Calculated properties

SiC₄ in R3m
functional: DFT-LDA
calculated electronic band gap: 0.8 eV

PbCaHf₂O₆ in P4/mmm
functional: MACE-MPA-0 (machine-learned potential)
remark: without LO-TO splitting
highest Γ-point phonon frequency: 803 1/cm

Na₂CoCrO₄ in C2/c
functional: PBE+U
largest local magnetic moment (spin contribution): 2.920 μB

zinc-blende SiGe in F-43m
functional: optB88-vdW
V/N: 22 Å3/atom

InAl₃AsBi₃ in Cm
functional: WC
remark: doubtful: it includes the strain energy of another functional's geometry
ΔH_f: 0.0 eV per atom

AlBN₂ in Pmm2
functional: DFT-LDA
calculated E_g^dir: 2.439 eV

Ir₂Pd₃ in Immm, +3.6% [001]/[100] shear strain
functional: DFT (PBEsol)
calculated electronic band gap: 0.0 eV

In₃Ga₃S₂Se₄ in Cm, -3% [100] uniaxial strain
functional: DFT-LDA
remark: doubtful: the gap is so narrow that the bands may be inverted
electron effective mass m*: 0.07 mₑ

CaCoNiAs₂ in I4̄m2
functional: RPBE
net magnetization: 0.2 μ_B/atom

ZnTe in F-43m, +3.6% biaxial strain in the (001) plane, other dimensions held
functional: WC
directionally averaged hole effective mass (harmonic mean): 0.121 mₑ
observed: unstrained ZnTe (F-43m): hole mass 0.6 m_e (300 K)

ordered CuS₀.₅Se₀.₅ in P3m1, -1% [112̄0] uniaxial strain
functional: rev-vdW-DF2
density of states within about 0.4 eV of the Fermi energy: 0.329 states/eV per atom
ΔE vs. the undeformed cell: 0.387 meV/atom
σ (uniaxial, tension positive): -0.681 GPa

orthorhombic-I zirconium dioxide, constrained to the TiO₂ lattice
functional: HSEsol
calculated E_g^dir: 4.964 eV
observed: unstrained ZrO2 (monoclinic, P21/c): smallest direct gap 5.3 eV (electron energy loss spectroscopy)

Gd₂Co₃Sn₅ in Ibam
functional: PBE+U
V/N: 21 Å3/atom

Ge₂Si in I4̄m2, +2% (001) biaxial strain
functional: r2SCAN meta-GGA
unit-cell edge length a: 4.030 Å
c-axis lattice parameter: 16.51 Å
calculated density: 4.294 g/cm3
average nearest-neighbour interatomic distance: 2.433 Å
shortest center-to-vertex distance in the Ge coordination polyhedron: 2.426 Å
largest Ge–ligand distance in the first coordination shell: 2.463 Å

Sr2TiPbO6 in P4/mmm, at 1.5 GPa
functional: DFT (PBE)
V/N: 14 Å3/atom

InGa₂AlP₄ in Cm, -1% (010) biaxial strain
functional: DFT (PBE)
largest P–ligand distance in the first coordination shell: 2.547 Å
relative change in the (010) interplanar spacing: 0.600 %

B2 CoFe, -3.6% (001) biaxial strain
functional: DFT (PBEsol)
remark: doubtful
ΔE vs. the undeformed cell: 21.32 meV/atom

ZnC₂Se₂ in Pc
functional: DFT (PBEsol)
shortest center-to-vertex distance in the Zn coordination polyhedron: 2.122 Å
largest Zn–ligand distance in the first coordination shell: 2.510 Å

SnZnO₂ in P6̄m2
functional: DFT (PBE)
ΔH_f: -0.9 eV per atom

ordered MnS₀.₅Se₀.₅ in C2/m, +0.8% [001] uniaxial strain
functional: DFT (PBEsol)
largest S–ligand distance in the first coordination shell: 2.553 Å
average Poisson strain: -0.224 %

Ag in Fm-3m, at 3 GPa
functional: DFT-LDA
density of states within about 0.2 eV of the Fermi energy: 0.253 states/eV per atom
⟨v_F⟩: 14.48 10⁵ m/s

Al₂Cu in P3̄m1
functional: PET-MAD-S 1.6 (machine-learned potential)
remark: without LO-TO splitting
highest Γ-point phonon frequency: 350 1/cm

GaAlAs2 in P3m1, P3m1 order with 17% unlike pairs
functional: SevenNet-l3i5 (machine-learned potential)
V/N: 24 Å3/atom

B20 NiSi in P213
functional: DFT (PBEsol)
density of states within about 0.2 eV of the Fermi energy: 0.327 states/eV per atom

tantala in Cmmm, +2% [010] uniaxial strain
functional: DFT-LDA
lowest zone-center optical phonon frequency (negative if imaginary): 34.30 1/cm

yttrium nickel borocarbide in I4/mmm
functional: DFT (PBE)
V/N: 11 Å3/atom

Ni₄Cd₃Si₃ in Pm, +0.8% (100) biaxial strain
functional: DFT (PBEsol)
density of states within about 0.2 eV of the Fermi energy: 0.286 states/eV per atom
direction-averaged in-plane stress σ_ip (positive for tension): 1.745 GPa

Mg2AgBiO4 in Pmc21
functional: DFT (PBE)
density of states within about 0.4 eV of the Fermi energy: 0.273 states/eV per atom

cubic BTO in Pm3̄m
functional: DFT (PBE)
unit-cell edge length a: 4.033 Å
calculated density: 5.902 g/cm3
average nearest-neighbour interatomic distance: 2.184 Å
shortest center-to-vertex distance in the Ba coordination polyhedron: 2.852 Å
largest Ba–ligand distance in the first coordination shell: 2.852 Å
observed: a = 4 Å (cubic perovskite, approximate), density 6.02 g/cm³ (cubic)

ordered Ge₀.₁Si₀.₉ in I4̄m2, -1.6% [100] uniaxial strain
functional: DFT (PBEsol)
remark: doubtful: the gap is so narrow that the bands may be inverted
directionally averaged hole effective mass (harmonic mean): 0.208 mₑ

Rb₄PBr in P6̄m2
functional: PBE+D3(BJ)
V/N: 37 Å3/atom

Nb₂S₅ in C2/m
functional: MACE-MPA-0 (machine-learned potential)
ΔH_f: -0.6 eV per atom